Task: estimate the GGA-PBEsol result for trigonal PtHf₄C₄Sn (P3m1).
Answer: mean atomic volume 17.2 Å³/atom

Task: estimate the LDA result for TiS (P63/mmc) (+0.5% uniaxial strain along [0001]).
Answer: mean atomic volume 14.0 Å³/atom
In experiments on unstrained TiS (P63/mmc), the volume is 15.18 Å³/atom (diffraction).

Q: What does GGA-PBE give for monoclinic InSc₂N₃ (C2/m) (biaxial ε_∥ = +1.6%, (001) plane)?
A: The mean atomic volume is 12.2 Å³/atom.

Task: estimate the GGA-PBE result for hexagonal ZrMoN₂ (P6̄m2).
Answer: mean atomic volume 11.2 Å³/atom

Task: estimate the GFN1-xTB (tight binding) result for rhombohedral Ga₂In₂P₃As (R3m) (-1.5% [0001] uniaxial strain).
Answer: mean atomic volume 24.3 Å³/atom

Q: What does PET-OMat-S (machine-learned potential) give for orthorhombic Fe₄Ba₂P₃Br₃ (Amm2) (-1.5% [100] uniaxial strain)?
A: The mean atomic volume is 23.8 Å³/atom.

Q: What does LDA give for trigonal GaInSb₂ (P3m1) (-1.2% [112̄0] uniaxial strain)?
A: The mean atomic volume is 30.6 Å³/atom.

Q: What does GGA-PBEsol give for FeCoPt (Imm2)?
A: The mean atomic volume is 12.4 Å³/atom.

Q: What does GGA-PBEsol give for orthorhombic Sn₂CuAu (Imm2) (biaxial ε_∥ = -1%, (010) plane)?
A: The mean atomic volume is 20.2 Å³/atom.

Q: What does PBE+D3(BJ) give for HfZrS2Se2 (P-3m1) (+2% uniaxial strain along [1-100])?
A: The mean atomic volume is 23.3 Å³/atom.

Task: estimate the LDA result for rhombohedral Sn₂C₃ (R3m).
Answer: mean atomic volume 13.6 Å³/atom

Task: estimate the PBE+D3(BJ) result for monoclinic Pt₄S₃Se₃Te₂ (Pm) (+4.5% [100] uniaxial strain).
Answer: mean atomic volume 20.6 Å³/atom

Q: What does PET-OMAD-S+D3(BJ) (machine-learned potential) give for monoclinic MoWS₂Se₂ (Cm) (+3.6% [001] uniaxial strain)?
A: The mean atomic volume is 17.9 Å³/atom.

Q: What does GGA-PBEsol give for trigonal Nb₂HfCN₂ (P3̄m1)?
A: The mean atomic volume is 11.0 Å³/atom.

Task: estimate the PET-OMAD-S (machine-learned potential) result for monoclinic TaLaBa₂O₆ (C2/m) (biaxial ε_∥ = +2%, (001) plane).
Answer: mean atomic volume 16.4 Å³/atom

Task: estimate the LDA result for rock-salt InN.
Answer: mean atomic volume 12.4 Å³/atom
As measured, InN (P63mc) has a volume of 15.39 Å³/atom (diffraction).